Calculated properties

Formula; Space group; System; Method; Remark; Result; expt.
SSeSrZn; R3m; -; PBEsol; -; "D_calc 4.928 g/cm^3; mean nearest-neighbor separation 2.721 angstrom; cell parameter a 3.997 angstrom; cell parameter along the c axis 19.29 angstrom; ⟨dNN⟩ (Zn site, 6-fold coordination) 2.666 angstrom"; -
LaTa2Fe3; P4/mmm; no spin; PBEsol; -; average volume per atom 15.6 Å3/atom; -
C4Nb5Zr; P3m1; -; rev-vdW-DF2; -; DOS near EF (about ±0.2 eV) 0.609 states/eV per atom; -
AsPdPt2Te; P21/m; -; r2SCAN; -; average volume per atom 19.3 Å3/atom; -
CrNi2; Pnma; -; HSE06; -; average volume per atom 10.5 Å3/atom; -
PdIn; Pm-3m; +2.4% biaxial strain in the (110) plane; PBEsol; doubtful: two programs disagree under PBEsol; n(193 nm) 1.344; -
Br3LiNa2O3W; R3; -; HSE06; -; calculated band-gap energy 3.98 eV; -
HfNb2P; Cmcm; -; MACE-MPA-0 (machine-learned potential); -; average volume per atom 17.2 Å3/atom; -
CHf10Si6; P-31m; -; PET-MAD-S 1.6 (machine-learned potential); -; lowest zone-center optical phonon frequency (negative if imaginary) 77.91 cm^-1; -
Ni5Al6; Immm; -; r2SCAN; -; DOS near EF (about ±0.4 eV) 0.391 states/eV per atom; -
AgAsCa; P-6m2; -; PBEsol; -; "single-crystal elastic constant C13 20.79 GPa; single-crystal elastic constant C33 79.59 GPa; single-crystal elastic constant C44 17.83 GPa; Voigt-Reuss-Hill Poisson ratio ν_VRH 0.312; isotropic aggregate VP 4.156 km s⁻¹; transverse wave speed cT in a polycrystalline solid 2.174 km s⁻¹"; -
MnSn2; I4/mmm; -; PET-OMat-S (machine-learned potential); not the ground state; average volume per atom 22.4 Å3/atom; MnSn2 (I4/mcm): volume = 20.13 Å³/atom (diffraction)